Task: estimate the r2SCAN result for LaAu2Si2 (space group I4/mmm).
Answer: volume 19.6 Å³/atom
In experiments on it, the volume is 19.15 Å³/atom (diffraction).

Q: What does PET-MAD-S 1.6 (machine-learned potential) give for hexagonal ordered Pd$_2$Ge$_{0.5}$Si$_{0.5}$ (space group P-6m2) (at 6 gigapascals)?
A: The volume is 14.0 Å³/atom.

Q: What does GFN1-xTB (tight binding) give for InAl2P3 (space group Cmc21) (-2.25% biaxial strain in the (001) plane)?
A: The volume is 22.2 Å³/atom.

Task: estimate the PBEsol result for cubic Ti$_3$AlC (space group Pm-3m).
Answer: volume 14.2 Å³/atom

Task: estimate the PBE+D3(BJ) result for trigonal ordered Ga$_{0.5}$Al$_{0.5}$BN$_2$ (space group P3m1).
Answer: volume 10.2 Å³/atom

Q: What does LDA give for tetragonal NbP (space group I4$_1$md)?
A: The volume is 15.4 Å³/atom.

Task: estimate the SevenNet-0 (machine-learned potential) result for hexagonal Pt$_2$Sn$_3$ (space group P6$_3$/mmc).
Answer: volume 22.4 Å³/atom
In experiments on it, the volume is 21.08 Å³/atom (diffraction).

Task: estimate the r2SCAN result for aurostibite (AuSb$_2$).
Answer: volume 25.5 Å³/atom
In experiments on AuSb2 (Pa-3), the volume is 24.60 Å³/atom (diffraction).

Q: What does PBEsol give for TaW2N3 (space group R32) (+3% biaxial strain in the (0001) plane)?
A: The volume is 10.7 Å³/atom.

Task: estimate the SevenNet-l3i5+D3(BJ) (machine-learned potential) result for monoclinic ordered Si$_{0.5}$Ge$_{2.5}$N$_4$ (space group Pm) ((001)-plane biaxial strain: +0.8%).
Answer: volume 12.2 Å³/atom

Q: What does rVV10 give for monoclinic ordered W$_{0.25}$Mo$_{0.75}$O$_3$ (space group Pm) (+0.75% uniaxial deformation along [100])?
A: The volume is 12.9 Å³/atom.

Q: What does EAM (force field) give for rhombohedral FeAg (space group R-3m) ((10-10)-plane biaxial strain: +0.8%)?
A: The volume is 15.0 Å³/atom.

Q: What does MACE-MPA-0 (machine-learned potential) give for GeSi5N8 (space group Pm)?
A: The volume is 10.9 Å³/atom.

Task: estimate the PBE+U result for CaFe2O4-type NaCr$_2$O$_4$.
Answer: volume 10.3 Å³/atom

Task: estimate the LDA result for monoclinic Mn$_2$P$_2$O$_7$ (space group C2/m) (initial structure: C2) (remark: not the ground state).
Answer: volume 11.0 Å³/atom
Measurements on it find a volume of 11.45 Å³/atom (diffraction).

Q: What does PET-OMAD-S (machine-learned potential) give for orthorhombic TaW$_3$O$_8$ (space group Pmmm)?
A: The volume is 11.2 Å³/atom.

Task: estimate the LDA result for monoclinic CrPdOSe (space group Pm) (-1.5% uniaxial deformation along [100]).
Answer: volume 13.4 Å³/atom

Q: What does WC give for orthorhombic ordered ZnGa$_{1.75}$Al$_{0.25}$ (space group Amm2)?
A: The volume is 17.9 Å³/atom.

Q: What does SevenNet-l3i5 (machine-learned potential) give for orthorhombic ordered Sc$_{0.5}$In$_{0.25}$Ga$_{0.25}$N (space group Cmmm)?
A: The volume is 11.5 Å³/atom.

Q: What does PET-OMAD-S (machine-learned potential) give for SiGe (space group Imm2) (-2.25% biaxial strain in the (100) plane)?
A: The volume is 20.6 Å³/atom.

Q: What does PBE+D3(BJ) give for rhombohedral ordered InTe$_{0.5}$Se$_{0.5}$ (space group R3m)?
A: The volume is 31.9 Å³/atom.

Q: What does RPBE give for tetragonal Pt$_6$PbSb (space group P4/mmm) (+1.5% uniaxial deformation along [110])?
A: The volume is 17.8 Å³/atom.

Task: estimate the SevenNet-l3i5 (machine-learned potential) result for Sc6BiSb (space group P-6m2).
Answer: volume 23.3 Å³/atom

Task: estimate the MACE-MPA-0 (machine-learned potential) result for rhombohedral MgBi$_2$SnO$_6$ (space group R3).
Answer: volume 13.8 Å³/atom

Task: estimate the r2SCAN result for rhombohedral ordered Ti$_{0.5}$Zr$_{0.5}$O$_2$ (space group R-3m) (at 10 gigapascals).
Answer: volume 9.8 Å³/atom

Task: estimate the PET-MAD-S 1.6 (machine-learned potential) result for tetragonal Ag$_2$ZnSnS$_4$ (space group I-42m).
Answer: volume 22.9 Å³/atom

Task: estimate the PBE+D3(BJ) result for Mo3ReS4Se4 (space group P3m1) (+2% biaxial strain in the (0001) plane).
Answer: volume 18.8 Å³/atom

Q: What does PBEsol give for wurtzite InAs (space group P6$_3$mc)?
A: The volume is 28.2 Å³/atom.
Experimentally, InAs (F-43m) has a volume of 27.79 Å³/atom (diffraction).

Q: What does revTPSS give for orthorhombic W$_2$C (space group Pnnm)?
A: The volume is 12.3 Å³/atom.

Task: estimate the CHGNet 0.3.0 (machine-learned potential) result for L12 LiAl$_3$ (+0.75% uniaxial deformation along [111]).
Answer: volume 16.4 Å³/atom

Task: estimate the r2SCAN+rVV10 result for trigonal In$_2$AlAsSb$_2$ (space group P3m1) ((0001)-plane biaxial strain: +2%).
Answer: volume 31.6 Å³/atom

Task: estimate the r2SCAN+rVV10 result for monoclinic PdN$_6$H$_{12}$O$_4$ (space group C2/m).
Answer: volume 8.6 Å³/atom